Simulation summary

compound  symmetry  case  functional  remark  result  expt.
Sc2GaAl3  R-3m  -  hybrid DFT (HSE06)  -  enthalpy of formation -0.56 eV atom⁻¹  -
tetragonal Ni5Cu  #123  -  DFT (PBEsol)  -  lowest zone-center optical phonon frequency (negative if imaginary) 110.3 cm⁻¹  -
cubic Ca2Si  #225  +4.5% uniaxial strain along [001]  DFT (r2SCAN)  -  volumetric mass density 1.889 g/cm3; mean nearest-neighbour distance 3.140 Å; d_min(Ca–first shell) 3.140 Å; distance from calcium to the furthest atom in its first coordination sphere 3.140 Å; average transverse strain -0.558 %  unstrained Ca2Si (Pnma): density = 2.12 g/cm³ (X-ray density)
cubic ordered Cd0.75Zn0.25Se  #215  -  rev-vdW-DF2  -  cell volume per atom 27.9 Å³ per atom  -
Hf5Pd3  P4/mmm  -  SevenNet-0 (machine-learned potential)  -  lowest zone-center optical phonon frequency (negative if imaginary) 34.61 cm⁻¹  -
monoclinic Sn2S3  #12  -  TM  -  DOS within ~0.2 eV of E_F 0.242 states/eV per atom  -
Be5STe4  R3m  -1% biaxial strain in the (10-10) plane  hybrid DFT (HSE06)  without LO-TO splitting  highest optical phonon frequency at Γ 611 cm⁻¹  -
orthorhombic KAlS3  #36  -  DFT (LDA)  -  effective mass of electrons 0.30 m₀  -
monoclinic BaHfAs2O8  #12  -  DFT (r2SCAN)  doubtful  orientationally averaged effective hole mass (harmonic average) 3.460 m₀  -
rhombohedral WTiS2Se2  #160  -  PBEsol+DMFT  -  largest paramagnetic-state d-shell local moment at long times 0.088 Bohr magnetons; maximum instantaneous local moment of a d shell 1.484 Bohr magnetons; quasiparticle mass enhancement 1.083  -
Pb2MnTeO6  Fm-3m  -  hybrid DFT (HSE06)  not the ground state  computed band gap 2.48 eV  -
monoclinic Sc3Tl2InSe6  #12  -  r²SCAN+rVV10  doubtful  effective mass of electrons 0.79 m₀  -
trigonal AlBNP  #156  -  DFT (r2SCAN)  -  computed direct band gap 1.714 eV  -
MoCuZn2  P4/mmm  -  DFT (PBEsol)  doubtful: the k-mesh, or the interpolation on it, may be too coarse  e-ph resistivity at 300 K (I ∥ ab) 7.354 uOhm cm; c-axis ρ_e-ph at 300 K 10.03 uOhm cm; λ 0.296; electron MFP at 300 K 14.01 nm  -
tetragonal SrCuCl4  #140  -  TM  not the ground state  cell volume per atom 24.4 Å³ per atom  -
rhombohedral Pd2Zn3  #166  -  hybrid DFT (HSE06)  -  enthalpy of formation -0.58 eV atom⁻¹  -
monoclinic Ti2MoGeSi5  #5  -  DFT (PBEsol)  without LO-TO splitting  highest optical phonon frequency at Γ 408 cm⁻¹  -
Sr3CaRh4Sn4  I4mm  -  DFT (r2SCAN)  -  cell volume per atom 25.3 Å³ per atom  -
TiAu5  Cmmm  at 15 GPa  CHGNet 0.3.0 (machine-learned potential)  without LO-TO splitting  highest optical phonon frequency at Γ 175 cm⁻¹  -
rhombohedral KAg2InCl6  #148  -  PET-OMAD-S+D3(BJ) (machine-learned potential)  -  single-crystal elastic constant C44 10.06 GPa; Poisson's ratio ν_H in the Hill approximation 0.313; v_L (polycrystal) 2.902 km s⁻¹; isotropic aggregate V_S 1.515 km s⁻¹; Debye temperature from elastic wave velocities 170.1 K  -
trigonal NaRhS2  #164  -  hybrid DFT (HSE06)  -  computed direct band gap 2.183 eV  -
tetragonal NbAl2Mn3  #123  on the lattice of HfAl2Mn3  DFT (r2SCAN)  -  lowest zone-center optical phonon frequency (negative if imaginary) 116.2 cm⁻¹  -
MgGa2Te4  P-42m  -  hybrid DFT (HSE06)  -  lowest zone-center optical phonon frequency (negative if imaginary) 58.02 cm⁻¹  -
tetragonal Ni2CuGa  #123  on the lattice of Pt2CuGa  LDA (VWN)  doubtful  mean magnitude of the group velocity on the Fermi surface 3.159 10⁵ m/s  -
B3As2Sb  P3m1  -  DFT (r2SCAN)  doubtful: it includes the strain energy of another functional's geometry  enthalpy of formation 0.10 eV atom⁻¹  -
chalcopyrite MgSiP2  -  -0.75% uniaxial strain along [001]  WC  -  cell volume per atom 20.9 Å³ per atom  unstrained MgSiP2 (I-42d): volume = 20.65 Å³/atom (diffraction)
tetragonal CdGdPtGe2  #119  -  DFT (PBEsol)  -  DOS within ~0.2 eV of E_F 0.348 states/eV per atom; spin polarisation of the electronic states near the Fermi level -36.55 %; Hill-averaged shear modulus G_H 41.98 GPa; modulus of elasticity (Hill average) 111.4 GPa; single-crystal elastic constant C11 151.2 GPa; single-crystal elastic constant C12 74.01 GPa  -
ZnAl2SnP4  I-42m  on the lattice of ZnAl2SnAs4  DFT (PBEsol)  -  computed band gap 1.08 eV  -
cubic Co4Ti3Fe  #229  -  optB88-vdW  -  net magnetization 0.66 μ_B/atom  -
tetragonal YHfCu4  #123  -  WC  -  DOS within ~0.2 eV of E_F 0.442 states/eV per atom  -
trigonal ZrTi4VN6  #156  -  PET-OMAD-S (machine-learned potential)  -  enthalpy of formation -1.81 eV atom⁻¹  -
CaLu2O4  Cmcm  -  PET-OMAD-S (machine-learned potential)  -  Hill-averaged shear modulus G_H 59.72 GPa; modulus of elasticity (Hill average) 153.4 GPa; Poisson's ratio ν_H in the Hill approximation 0.284; v_L (polycrystal) 4.913 km s⁻¹; isotropic aggregate V_S 2.698 km s⁻¹; Debye temperature from elastic wave velocities 379.6 K  -